With DFT (LDA), we obtain for CoNi2Sn6 (I4/mmm) (-0.8% biaxial strain in the (001) plane) an average volume per atom of 19 Å³/atom.
Measurements on TiAl2 (Cmmm) find a volume of 16.09 Å³/atom (diffraction). With DFT-r2SCAN, we obtain for h-TiAl2 an average volume per atom of 16 Å³/atom.
With GFN1-xTB (tight binding), we obtain for ordered WS0.5Se1.5 (P-3m1) (P-3m1 order with 5% unlike pairs) an average volume per atom of 18 Å³/atom.
Calculations on Mg3HgZn2O6 (P3m1) with DFT-r2SCAN yield an average volume per atom of 13 Å³/atom.
With DFT-PBEsol, we obtain for Co3Ni3Sn4TeS3 (Cm) (-1.6% uniaxial strain along [010]) an average volume per atom of 16 Å³/atom.
In the lab, GeSe (Pnma) shows a volume of 22.57 Å³/atom (diffraction). Calculations on rhombohedral GeSe with DFT-r2SCAN yield an average volume per atom of 23 Å³/atom.
Calculations on tin zinc oxide (SnZnO2) (R3m) with DFT-r2SCAN yield an average volume per atom of 15 Å³/atom.
With DFT-PBEsol, we obtain for La2FeCoSi2 (P-4m2) (-1.5% biaxial strain in the (001) plane) an average volume per atom of 19 Å³/atom.
With DFT-PBE, we obtain for InGaSe3 (P63/mmc) an average volume per atom of 26 Å³/atom.
Experiment gives BaFCl (P4/nmm) a volume of 23.56 Å³/atom (diffraction). With SevenNet-l3i5 (machine-learned potential), we obtain for matlockite-type BaFCl (P4/nmm) an average volume per atom of 24 Å³/atom.
Calculations on Co5Cu (P-3m1) (-1.6% biaxial strain in the (0001) plane) with MEAM (force field) yield an average volume per atom of 11 Å³/atom.
Calculations on MgPb2S2Se (Imm2) (+1% biaxial strain in the (100) plane) with MACE-MPA-0 (machine-learned potential) yield an average volume per atom of 26 Å³/atom.
With PET-OMat-S (machine-learned potential), we obtain for magnesium cadmium mercury selenide (MgCd2Hg3Se6) (P3m1) (+1% uniaxial strain along [1-100]) an average volume per atom of 30 Å³/atom.
Calculations on tetragonal Be12Ti (+1.5% biaxial strain in the (100) plane) with MACE-MPA-0 (machine-learned potential) yield an average volume per atom of 9 Å³/atom.
When HfB2 (P6/mmm) is measured, the volume is 9.90 Å³/atom (diffraction). With WC, we obtain for AlB2-type HfB2 (P6/mmm) an average volume per atom of 10 Å³/atom.
Calculations on ordered MgTe0.25Se0.75 (R3m) (-1% biaxial strain in the (0001) plane) with DFT-PBE yield an average volume per atom of 28 Å³/atom.
Experimentally, FeCo (Pm-3m) has a volume of 11.66 Å³/atom (diffraction). Calculations on FeCo intermetallic (R-3m) with DFT-PBE yield an average volume per atom of 11 Å³/atom.
With DFT (LDA), we obtain for Ca2TiVO6 (P4/mmm) (at 6 GPa) an average volume per atom of 10 Å³/atom.
Calculations on GeTiO3 (Amm2) (at 8 GPa) with DFT-PBE yield an average volume per atom of 12 Å³/atom.
Calculations on IrHf2TaO8 (Cmm2) with DFT-r2SCAN yield an average volume per atom of 12 Å³/atom.
With PBE+D3(BJ), we obtain for VBrCl (Cm) (+0.5% uniaxial strain along [100]) an average volume per atom of 22 Å³/atom.
With optB88-vdW, we obtain for GeSi2C3 (Cm) an average volume per atom of 13 Å³/atom.
In experiments on GeO2 (P42/mnm), the volume is 9.26 Å³/atom (diffraction). Calculations on ideal beta-cristobalite GeO2 (Fd-3m) with PET-OMat-S (machine-learned potential) yield an average volume per atom of 21 Å³/atom.
Measurements on unstrained TiO2 (P42/mnm) find a volume of 10.41 Å³/atom (diffraction). With Buckingham (force field), we obtain for TiO2-B (-3% uniaxial strain along [010]) an average volume per atom of 12 Å³/atom.
With PET-MAD-S 1.6 (machine-learned potential), we obtain for indium gallium nitride (In2GaN3) (P3m1) an average volume per atom of 14 Å³/atom.
With DFT-PBEsol, we obtain for ordered Ge0.5Sn0.5S0.5Se0.5 (R3m) (+2% biaxial strain in the (0001) plane) an average volume per atom of 23 Å³/atom.
With DFT-PBEsol, we obtain for strontium aluminum germanide (SrAl2Ge2) (P-3m1) an average volume per atom of 23 Å³/atom.
With DFT-PBE, we obtain for iron cobalt boride (Fe3Co5B4) (Amm2) (+2% uniaxial strain along [010]) an average volume per atom of 9 Å³/atom.
With DFT (LDA), we obtain for ordered W0.5Mo0.5S2 (Pmn2_1) an average volume per atom of 17 Å³/atom.
Measurements on unstrained SiC (P3m1) find a volume of 10.34 Å³/atom (diffraction). With PET-OMat-S+D3(BJ) (machine-learned potential), we obtain for 19H-SiC (P3m1) (-1% biaxial strain in the (10-10) plane) an average volume per atom of 10 Å³/atom.
Calculations on Cu2MgMn3O8 (R-3m) with PET-OMat-S (machine-learned potential) yield an average volume per atom of 11 Å³/atom.
In the lab, unstrained K2SnTe3 (Cmce) shows a volume of 36.01 Å³/atom (170 K, diffraction). With PET-OMAD-S (machine-learned potential), we obtain for potassium tin telluride (K2SnTe3) (Cmce) (-1.5% biaxial strain in the (010) plane) an average volume per atom of 34 Å³/atom.